DFT results

Within r²SCAN, the (100) surface of Ag15Sn2P15N32 [I-4] is found to have an E_surf of 1.5 J m⁻².

triclinic MoW₃Al₂Cu₂O₁₆ [No. 1] was studied in HSE, where its calculated band gap equals 1.8 eV.

An interstitial He atom (Heᵢ) in orthorhombic sodium orthovanadate (Na₃VO₄) [No. 74] was studied in r²SCAN (remark: in a cell of 16 atoms), where its binding energy for single-He insertion equals -0.11 eV and its relaxation volume of one He interstitial equals 1.8 Å3.

Within r²SCAN, LiHg2InS4 [I-4] is found to have a net magnetic moment μ of 0.0 μB per atom.

Within r2SCAN+rVV10, triclinic Hg₁₀GeTcSe₄S₈ [No. 1] is found to have a crystallographic density D_x of 7.39 g/cm^3, a decomposition energy (negative if stable) of 195 meV atom⁻¹ and a cohesive energy of 2.34 eV per atom.

Within GGA-PBEsol, CsLaCu2OI4 [P2/m] is found to have a crystallographic density D_x of 5.36 g/cm^3.

Ba3BeO4 [R-3c] was studied in an optimally tuned hybrid (PBE-based, with a spin-orbit correction), where its calculated smallest vertical gap minus fundamental gap at the optimally tuned hybrid level equals 0.07 eV.

Within r²SCAN, tetragonal Nb₆Ba₄O₁₃ [No. 139] is found to have an area-weighted mean surface energy from the Wulff construction of 0.82 J m⁻², a Wulff area fraction of the main facet family of 56 %, a flatness of the Wulff construction of 2.59, a degree of elongation of the equilibrium particle shape of 1 and a formation energy of a 5 nm nanoparticle of -2.765 eV per atom.

Within a hybrid's calculation of manganese's light (HSE06 ΔSCF on r2SCAN+U's structure, scaled to measurement), rhombohedral Na₄CaScP₃O₁₂ [No. 161] is found to have an E_em(Mn²⁺) of 2.03 eV.

hexagonal Li₃SbO₆H₆Cl₂ [No. 186] was studied in r2SCAN+rVV10, where its bulk modulus K equals 38 GPa.

monoclinic Be₁₃C₅N₂ [No. 5] was studied in r2SCANh, where its ΔE_f equals -0.5 eV per atom.

Within r²SCAN, monoclinic TaAlCaO₅ [No. 14] is found to have a ΔE_f of -3.3 eV per atom.

Within r2SCAN+rVV10, monoclinic CsTe₄ [No. 14] is found to have a calculated minimum direct band gap of 1.08 eV.

Within r2SCAN+rVV10, BaPbS2 [P21/c] is found to have a G-modulus of 15 GPa and a Young's modulus of elasticity of 40 GPa.

trigonal DyLi₃As₂ [No. 164] was studied in r²SCAN, where its bulk modulus K equals 59 GPa.

Within r²SCAN, Ta4Ru [I4/m] is found to have a crystallographic density D_x of 16.10 g/cm^3, a decomposition energy (negative if stable) of 8 meV atom⁻¹, a cohesive energy of 7.88 eV per atom and an electronic DOS g(E_F) of 0.57 per eV per atom.